Simulation summary

PET-OMAD-S+D3(BJ) (machine-learned potential) predicts that Cd₄Zn₂Se₃Te₃ (space group Cm) (-3.6% axial strain in the [010] direction) has a volume of 27.6 Å^3/atom.
HSE06 gives Pb₃Se₂Te (space group C2/m) (C2/m configuration) a computed VBM–CBM gap of 0.96 eV.
LDA predicts that Ca₂AsCl (space group P3m1) (remark: doubtful: it includes the strain energy of another functional's geometry) has a ΔE_f of -1.75 eV atom⁻¹.
r2SCAN gives ordered CuGa₀.₅Al₀.₅O₂ (space group P3̄m1) (-3% (0001) biaxial strain, out-of-plane dimension fixed) a CBM effective mass of 0.58 m₀.
LDA (VWN) predicts that SbBP₂ (space group P3m1) has a computed VBM–CBM gap of 0.00 eV.
LDA gives Sn₂Ge₅Si₅ (space group P1) (sheared by +0.75% between the [010] and [001] axes) a computed VBM–CBM gap of 0.00 eV.
PBEsol gives ordered Sn₀.₅Ge₁.₅SiN₄ (space group Pm) ((001) in-plane biaxial strain of -1.6%) a longest Si–neighbour distance in the first coordination sphere of 1.797 Å and a perpendicular strain ε_⊥ along the (001) normal of 1.010 %.
LDA gives Sn₂OF₂ (space group C2/m) a volume of 17.2 Å^3/atom. When it is measured, the volume is 18.87 Å³/atom (diffraction).
PBEsol gives ordered Ge₀.₅Si₀.₅O₂ (space group Cmmm) ((001) in-plane biaxial strain of +2%) a longest O–neighbour distance in the first coordination sphere of 1.977 Å and a perpendicular strain ε_⊥ along the (001) normal of -1.066 %.
PBEsol+D3(BJ) predicts that layered α-LiAlO₂ has a CBM effective mass of 0.52 m₀.
HSE06@PBE predicts that YLuO₃ (space group P3m1) ((0001) in-plane biaxial strain of +1.5%) has a computed lowest direct band-gap energy E_dir of 5.730 eV.
BLYP predicts that Cs₂HgS₂O₆ (space group R3̄m) has a Debye temperature (elastic) of 190.4 K.